At the GW (G0W0@r2SCAN) level, ordered Mg0.4Cd0.4Hg0.2Te (#160) (-3.6% biaxial strain in the (0001) plane, other dimensions held) shows a calculated E_g^dir of 1.652 eV.
According to DFT-HSE06, BiAgLi2S4 (#121) has a calculated bandgap of 1.4 eV.
At the DFT-PBEsol level, NbRb2CsSe3Te (#8) (+1% uniaxial strain along [010]) shows a calculated E_g^dir of 1.817 eV.
At the DFT-r2SCAN level, Ni2Rh3Ca2B4 (#69) shows an electron-phonon mass enhancement parameter λ of 0.256 and an electronic mean free path ℓ at 300 K of 10.06 nm.
According to DFT-PBEsol, W2Ta (#67) has an electron-phonon mass enhancement parameter λ of 0.246 and an electronic mean free path ℓ at 300 K of 16.34 nm.
At the DFT-PBEsol level, Zn7BeS5Se3 (#156) shows an elastic constant C13 of 43.46 GPa, an elastic constant C33 of 143.2 GPa, an elastic constant C44 of 29.25 GPa, a Poisson's ratio (Voigt–Reuss–Hill average) of 0.302, a polycrystalline longitudinal elastic wave velocity v_l of 5.138 km s⁻¹ and a v_t (polycrystal) of 2.738 km s⁻¹.
According to MGGAC, LiNaBF5 (#15) has a calculated bandgap of 8.4 eV.
At the DFT-PBEsol level, Sn3GaC3N (#6) shows a volume per atom of 15 Å^3/atom.
At the SevenNet-l3i5+D3(BJ) (machine-learned potential) level, K2FeGeTe4 (I-42m) (+0.5% uniaxial strain along [001]) shows a volume per atom of 31 Å^3/atom.
At the DFT-r2SCAN level, BiGaMg2O6 (#146) shows a unit cell dimension a of 5.212 Å, a c-axis lattice parameter of 13.94 Å, a crystal density of 6.428 g/cm3 and a mean nearest-neighbour distance of 2.001 Å.
At the DFT (LDA) level, CdCa2P2 (#156) shows a calculated E_g^dir of 0.678 eV. Experiment gives CdCa2P2 (Cmc21) an optical gap of 1.98 eV (at an unstated temperature, by optical measurements).
At the DFT-r2SCAN level, LaNiCuGa (R3m) (+3% uniaxial strain along [1-100]) shows a softest optical mode frequency at q = 0 (negative if unstable) of 80.12 1/cm.
At the DFT-PBEsol level, Ga2O (#186) shows a calculated bandgap of 0.0 eV.
According to BEEF-vdW, PdTiBa2O6 (#225) has a K_0 of 142 GPa.
At the DFT (LDA) level, Al3Ni2Ta (#123) shows a density of states N(E) averaged over approximately E_F ± 0.4 eV of 0.410 states/eV per atom.
At the DFT-r2SCAN level, BiRb2CsF6 (#146) (-0.5% biaxial strain in the (0001) plane) shows a perpendicular strain ε_⊥ along the (0001) normal of 0.904 %.
According to DFT-HSE06, SnCdPbS3 (#156) (-1.5% biaxial strain in the (0001) plane) has a unit cell dimension a of 4.011 Å, a c-axis lattice parameter of 10.08 Å, a crystal density of 6.322 g/cm3, a mean nearest-neighbour distance of 2.825 Å, a min. S–1NN distance of 2.738 Å and a d_max from S to its first coordination shell of 2.967 Å.
At the DFT-PBEsol level, ordered TiPdZnIn0.5Al0.5 (#115) shows a K_0 of 139 GPa.
At the MVS level, Mg4RbP2As (#123) shows an average electron effective mass of 0.38 m0.
According to DFT-PBEsol, MgLiCsO2 (#12) (remark: without LO-TO splitting) has an ω_max(Γ) of 578 1/cm.
According to PBEsol+D3(BJ), LaLi2AgP2 (#164) (-1.5% uniaxial strain along [0001]) has an E(ε) − E(0) of 1.649 meV atom⁻¹ and a σ_uniaxial (tensile > 0) of -2.161 GPa.
At the DFT-PBEsol level, ZrCoNiSi2 (I-4m2) (-2% uniaxial strain along [001]) shows a magnetic moment of 0.1 μB/atom.
At the DFT-r2SCAN level, Ga2CuAsSe2 (#119) (remark: without LO-TO splitting) shows an ω_max(Γ) of 269 1/cm.
At the DFT (LDA) level, h-BN (+2.4% uniaxial strain along [1-100]) shows a volume per atom of 9 Å^3/atom. Experiment gives unstrained BN (P63/mmc) a volume of 9.04 Å³/atom (diffraction).
At the DFT-PBEsol level, LuHOSe (#11) shows a volume per atom of 15 Å^3/atom.
According to DFT-r2SCAN, Zn4RuMn (#123) (remark: doubtful: it relaxed to a cell whose proportions differ from the given one's by over 8%) has an elastic constant C13 of 101.0 GPa, an elastic constant C33 of 140.7 GPa, an elastic constant C44 of 84.80 GPa, a highest spin magnetic moment among all atomic sites of 3.975 Bohr magnetons, a Poisson's ratio (Voigt–Reuss–Hill average) of 0.323 and a polycrystalline longitudinal elastic wave velocity v_l of 4.526 km s⁻¹.
According to DFT-r2SCAN, CoFrF6 (#148) (remark: doubtful: two programs disagree under PBEsol) has a unit cell dimension a of 7.699 Å and a c-axis lattice parameter of 7.929 Å.
According to PET-OMat-S (machine-learned potential), IrLa2Ca (#160) (at 6 GPa) has a softest optical mode frequency at q = 0 (negative if unstable) of 76.64 1/cm.
At the DFT-HSE06 level, Ga6ZnAg (#123) (on the lattice of MgZnGa6) shows a calculated bandgap of 0.0 eV.
At the PET-OMat-S (machine-learned potential) level, NbLa2KO6 (#12) (+3% biaxial strain in the (010) plane, other dimensions held) shows an E(ε) − E(0) of 15.43 meV atom⁻¹ and a mean in-plane stress (negative in compression) of 4.446 GPa.
At the HSE03 level, NiRh4 (#87) (at 5 GPa) shows a calculated bandgap of 0.0 eV.
According to WC, CaSr2Te3 (#164) has an average electron effective mass of 0.35 m0.